DFT results

PdPtCo2 (Pmmm), spins ferromagnetic / LDA / theoretical band gap 0.00 eV
cubic V2HfO7 (Pa-3) / HSE06 / theoretical band gap 4.06 eV
ZrBaO2I2 (P4mm) / SevenNet-0+D3(BJ) (machine-learned potential) (remark: without LO-TO splitting) / top zone-centre optical mode 464 cm⁻¹
ordered InGa0.5Al0.5S3 (Cm) / PBE0@PBE / theoretical band gap 2.96 eV
GeSi3 (P3m1), +2% biaxial strain in the (10-10) plane, other dimensions held / PET-OMat-S (machine-learned potential) (remark: without LO-TO splitting) / top zone-centre optical mode 467 cm⁻¹; vs experiment: Si0.75Ge0.25 (diamond-type random alloy, Fd-3m): highest zone-centre phonon = 502 cm⁻¹ (film, 300 K, Raman scattering)
Ti3NbSi2Ge2 (Pmm2), +1.6% biaxial strain in the (001) plane / r²SCAN / cell parameter a 2.985 Å / lattice constant b 8.566 Å / c 5.017 Å / density ρ 5.669 g/cm^3 / average nearest-neighbor distance ⟨d_NN⟩ 2.717 Å / minimum distance from Si to its nearest neighbors 2.701 Å
Cu2NiCo (Imm2), +1.5% uniaxial strain along [001] / SevenNet-0 (machine-learned potential) / mean atomic volume 11.4 Å³ per atom
MoNiP2 (P-3m1) / MACE-MPA-0 (machine-learned potential) / mean atomic volume 13.3 Å³ per atom
La2TiInO6 (R-3) / PBEsol / E_form -2.92 eV/atom
ordered Mg0.5Zn0.5Te (P3m1), +1.5% biaxial strain in the (11-20) plane / PBEsol (remark: doubtful) / low-frequency dielectric constant 10.0
NiZrGeSi (Pmn21) / PET-OMat-S (machine-learned potential) / E_form -0.50 eV/atom
SnGaFe6 (P-6m2), spins ferromagnetic / PBEsol / theoretical band gap 0.00 eV
RuTaO4 (P21/c) / MACE-MPA-0 (machine-learned potential) / lowest zone-center optical phonon frequency (negative if imaginary) -84.38 cm⁻¹
D022 TaAl3 (I4/mmm) / PBEsol+SOC / mean atomic volume 15.6 Å³ per atom; vs experiment: volume = 15.75 Å³/atom (293 K, diffraction)
ordered Ge0.5Sn0.5P0.5Sb0.5 (R3m) / PBE+D3(BJ) / E_form 0.24 eV/atom
lonsdaleite-type Sn / GFN1-xTB (tight binding) / C44 17.75 GPa
GdYO3 (P3m1), +2% uniaxial strain along [1-100] / r²SCAN / largest on-site spin moment 6.749 μB
GeS2, sheet, -1.5% uniaxial strain in its plane, at right angles to a shortest lattice vector / MACE-MPA-0 (machine-learned potential) / strain energy E_s 1.776 meV/atom / in-plane uniaxial stress (+ tensile, − compressive) -0.942 N/m
Al2Mn3Ta3 (R3m), on the lattice of V3Mn3Al2 / PBE / average nearest-neighbor distance ⟨d_NN⟩ 2.477 Å / mean distance d_avg of the 8 nearest atoms from the Ta site 2.586 Å
Pd5La (P6/mmm), +1.5% biaxial strain in the (0001) plane / PBEsol / DOS within ~0.2 eV of E_F 0.864 states/eV per atom
NiPdAu2Si4 (Pm) / SCAN / DOS within ~0.2 eV of E_F 0.341 states/eV per atom
MoReTe4 (P-6m2) / vdW-DF-C09 / theoretical band gap 0.00 eV
FeBi2RuO6 (R3) / PET-OMat-S (machine-learned potential) / C44 36.96 GPa / Poisson's ratio (Hill) 0.355 / v_L (polycrystal) 4.198 km/s / aggregate shear-wave velocity V_S 1.989 km/s / Debye temperature derived from elastic moduli 281.7 K
Si2GeO6 (C2) / mBJ (remark: doubtful) / hole eff. mass (directional harmonic avg.) 4.243 m0